DFT results

We ran r2SCAN on La2Cu2Cd (Immm, #71) and found that its volume is 23.6 Å³ per atom. We ran LAK on In4N2AsSb (P3m1) and found that its volume is 24.0 Å³ per atom. When InSb (indium antimonide) (Cmcm, #63) ((010)-plane biaxial strain: -1%) is calculated with PBEsol, the volume is 26.7 Å³ per atom. Experimentally, unstrained InSb (F-43m) has a volume of 33.98 Å³/atom (diffraction). When Sn4S6TeSe (Pm, #6) is calculated with rev-vdW-DF2, the volume is 25.6 Å³ per atom. We ran PBEsol on Ca3Ag2Ga (P4/mmm) (-1% biaxial strain in the (100) plane) and found that its volume is 23.6 Å³ per atom. We ran SevenNet-l3i5 (machine-learned potential) on monoclinic NbTe2 (C2/m) (+1.5% uniaxial strain along [010]) and found that its volume is 28.7 Å³ per atom. In the lab, unstrained NbTe2 (C2/m) shows a volume of 26.20 Å³/atom (diffraction). When Ag2CuIn (P4/mmm, #123) is calculated with r2SCAN, the volume is 16.9 Å³ per atom. We ran PBEsol on Pb4SO3 (P-43m, #215) and found that its volume is 24.2 Å³ per atom. When C2H4N4 (P21/c) is calculated with HSE06+D3(BJ), the volume is 10.5 Å³ per atom. When it is measured, the volume is 8.62 Å³/atom (14 K, diffraction). We ran PBEsol on SnMoS4 (Pmma) (remark: doubtful: the cell's symmetry or starting geometry may have kept it from a lower structure) and found that its volume is 19.3 Å³ per atom. We ran vdW-DF3-opt2 on Au3Ni4In2 (C2/m, #12) and found that its volume is 14.9 Å³ per atom. We ran HSE12s+SOC on LuAsSb (P4/nmm, #129) and found that its volume is 24.2 Å³ per atom. We ran HSE06 on CdPb4SeTe4 (Imm2, #44) and found that its volume is 33.4 Å³ per atom. When Nb2Re2S7Te (Pm, #6) (+0.5% [010] uniaxial strain) is calculated with MACE-MPA-0+D3(BJ) (machine-learned potential), the volume is 18.9 Å³ per atom. We ran PBEsol on Al3In2N5 (Immm, #71) and found that its volume is 10.2 Å³ per atom. When In9GaPb2 (P4/mmm, #123) ((010)-plane biaxial strain: +1%) is calculated with PBEsol, the volume is 26.3 Å³ per atom. When anticotunnite magnesium silicide (at 12 gigapascals) is calculated with MACE-MPA-0 (machine-learned potential), the volume is 16.8 Å³ per atom. Experimentally, Mg2Si (Fm-3m) at ambient pressure has a volume of 21.22 Å³/atom (diffraction). When MnFe8Ni3 (Pmmm, #47) (at 10 gigapascals) is calculated with HSE03, the volume is 11.6 Å³ per atom. We ran SevenNet-0 (machine-learned potential) on CuAgSi4As6 (Cm, #8) and found that its volume is 22.0 Å³ per atom. When WPtS4 (P2/m, #10) is calculated with rev-vdW-DF2, the volume is 18.9 Å³ per atom. We ran r2SCAN on Ag7In (Fm-3m, #225) and found that its volume is 17.8 Å³ per atom. When hexagonal chromium disilicide ((0001)-plane biaxial strain: +0.75%) is calculated with PET-MAD-S 1.6 (machine-learned potential), the volume is 11.8 Å³ per atom. In the lab, unstrained CrSi2 (P6422) shows a volume of 12.02 Å³/atom (diffraction). When BaMn2As2 (barium manganese arsenide) (I4/mmm, #139) is calculated with PBEsol, the volume is 20.9 Å³ per atom. When HfZrO4 (P4/nmm) is calculated with PBEsol, the volume is 10.7 Å³ per atom. When PdCu2Te6 (P-31m) is calculated with MACE-MPA-0 (machine-learned potential), the volume is 24.2 Å³ per atom. When K2TaBr6 (Fm-3m, #225) ((001)-plane biaxial strain: -0.75%) is calculated with PET-MAD-S 1.6 (machine-learned potential), the volume is 31.5 Å³ per atom. We ran MACE-MPA-0 (machine-learned potential) on LuMoO4 (I41/amd, #141) and found that its volume is 14.2 Å³ per atom. We ran PBEsol on CoPtPdSi3 (P4mm, #99) (at 20 gigapascals) and found that its volume is 11.8 Å³ per atom. When FeIr6Cu (P4/mmm, #123) (-2.4% [110] uniaxial strain) is calculated with rVV10, the volume is 14.2 Å³ per atom. We ran r2SCAN+D3(BJ)+SOC on NbPdSi (Pnma, #62) and found that its volume is 14.8 Å³ per atom. When PbTi2SnO6 (Fm-3m, #225) (at 8 gigapascals) is calculated with r2SCAN, the volume is 11.7 Å³ per atom. We ran HSE06 on Ba4Bi2S (I4/mmm, #139) (at 1.5 gigapascals) and found that its volume is 42.6 Å³ per atom.